formula, symmetry, system, theory, remark, result, expt.
(112̄0) Si₃Ge₂Sn surface, P3m1, "8.1 Å slab, dangling bonds saturated with H", DFT (r2SCAN), -, calculated minimum direct energy gap 1.438 eV, -
MoSi₂C₃, P3m1, "neutral v_Si center (site 2 of 2), 24 atoms per supercell, pure elements as reference", PET-OMat-S (machine-learned potential), -, defect formation energy 4.9 eV, -
(112̄0) ordered In₀.₈Al₀.₂P surface, R3m, 8.3-Å-thick slab, DFT-PBE, -, calculated band gap 1.4 eV, "In0.8Al0.2P (P63mc): band gap = 1.8 eV (nanostructure, 300 K, broad cathodoluminescence peak assigned to the shell)"
indium arsenide (InAs), -, "(110) slab, 17.2-Å-thick slab", DFT-PBEsol, -, ⟨d_NN⟩ 2.625 Å; geometric slab thickness excluding atomic radii 15.61 Å; shortest nearest-neighbor distance 2.609 Å, -
InAlO3, R3c, "neutral Al-on-In antisite, 40-atom cell, from the pure elements", DFT-PBE, -, defect formation energy -3.1 eV, -
ScAgP2S6, P-31c, "Hf substituting for Sc, 1 in 4", PBE+D3(BJ), doubtful, substitution energy E_sub 1.6 eV, -
Ge₂SbAuTe₅, P3m1, "Pb_Sb center, 1-in-4 replacement", SevenNet-l3i5 (machine-learned potential), doubtful: it includes the strain energy of another functional's geometry, substitution energy E_sub -0.4 eV, -
NbAs, I41md, "(110) surface, 4.8 Å film", DFT (LDA), -, electron work function 4.9 eV, -
FeB-type titanium monosilicide, Pnma, -, DFT-PBE, -, formation energy -0.8 eV/atom, formation enthalpy = -39.2 kcal/mol (298 K)
In₂GaSb₃, P3m1, -, DFT-PBEsol, -, formation energy -0.1 eV/atom, -
WMoS2Se2, Pm, -, PET-OMat-S+D3(BJ) (machine-learned potential), -, lowest optical-branch frequency at the BZ center (negative for an imaginary mode) 120.8 cm-1, -
(112̄0) In₂Bi surface, P6₃/mmc, 8.3-Å-thick slab, DFT-PBE, -, ⟨d_NN⟩ 3.187 Å; geometric slab thickness excluding atomic radii 5.501 Å; shortest nearest-neighbor distance 3.018 Å, -
Ti₃Co₂NiSiGe₂, Pm, -, SevenNet-0 (machine-learned potential), -, formation energy -0.7 eV/atom, -
(110) ordered Hf₀.₅Zr₀.₅O₂ surface, I4₁/a, 7.1-Å-thick slab, MACE-MPA-0 (machine-learned potential), -, surface energy σ 0.9 J/m^2, -
ordered In₀.₅Ga₀.₅P₀.₅As₀.₅, R3m, "Cd_Ga center, 1-in-7 replacement", PW91, doubtful: it includes the strain energy of another functional's geometry, substitution energy E_sub 0.6 eV, -
RuCoCu₂, P3m1, -, PET-OMat-S (machine-learned potential), -, lowest optical-branch frequency at the BZ center (negative for an imaginary mode) 85.24 cm-1, -
In3AlGa2N6, C2/m, -, DFT-PBEsol, doubtful, electron effective mass 0.27 m0, -
tetragonal TlInTe2, I4/mcm, "(100) surface, 12.6 Å film", HSE06@PBE, -, calculated band gap 1.3 eV, bulk TlInTe2 (I4/mcm): band gap = 0.86 eV (indirect)
GeSiN₂O, Cc, -, SevenNet-l3i5 (machine-learned potential), -, volume 13 Å³ per atom, -
ordered MoSe₀.₅Te₁.₅, P3m1, "neutral v_Te center (site 2 of 3), 24 atoms per supercell, pure elements as reference", SevenNet-0 (machine-learned potential), doubtful: it includes the strain energy of another functional's geometry, defect formation energy 2.0 eV, -
ordered Ga₁.₅Al₀.₅O₃, Cm, "neutral v_O center (site 5 of 6), supercell of 30 atoms", DFT-PBEsol, -, average nearest-neighbor outward relaxation at the defect site -0.114 Å; displacement d_max of the most displaced host atom 0.392 Å, -
Rb₂N₂O₃Se₃, Pm, -, DFT-PBEsol, -, density 3.148 g/cm^3; ⟨d_NN⟩ 1.829 Å; lattice constant a 6.075 Å; lattice parameter b 6.486 Å; c-axis length 6.496 Å; β (conventional cell) 94.39 °, -
MgZrTiO₅, Amm2, "N_O center (next to 2 Mg and 2 Ti), N doping level: 5%", LAK, -, calculated highest occupied to lowest unoccupied eigenvalue gap 1.601 eV, -
ZrNiSi₂, Pmn2₁, -, DFT-PBEsol, -, volume 14 Å³ per atom, -
gallium phosphide (GaP), -, "(110) slab, 5.8-Å-thick slab", DFT-PBE, -, valence band maximum below the vacuum level 5.4 eV, "ionisation energy = 5.98 eV (single crystal, (110) face, 1x1 surface)"
SnGeSi, P3m1, -, PBE+D3(BJ), -, DOS near E_F (about ±0.4 eV) 0.067 states/eV per atom, -
ordered In₀.₅Ga₀.₅Se, P6₃mc, "free-standing 2D crystal, 2-layer", HSE06@PBE, doubtful, valence band maximum below the vacuum level 5.8 eV, -
Ta₃W₄, R3, "neutral W_Ta center, supercell of 35 atoms", r2SCAN+D3(BJ), -, DOS near E_F (about ±0.4 eV) 0.531 states/eV per atom, -
HfTi2N3, Immm, -, DFT-PBE, -, volume 10 Å³ per atom, -
rhombohedral chromium sesquisulfide, R3̄, "P_S center, 1-in-18 replacement", DFT (r2SCAN), -, substitution energy E_sub 2.0 eV, -
Ba₂TaSnO₆, P4/mmm, "neutral Ta_Sn center, 40 atoms per supercell, pure elements as reference", MACE-MPA-0 (machine-learned potential), -, defect formation energy -2.9 eV, -
calcium digermanide (CaGe₂), P3̄m1, "(112̄0) slab, 10.1-Å-thick slab", DFT-PBE, -, ⟨d_NN⟩ 2.730 Å; geometric slab thickness excluding atomic radii 8.624 Å; shortest nearest-neighbor distance 2.511 Å, -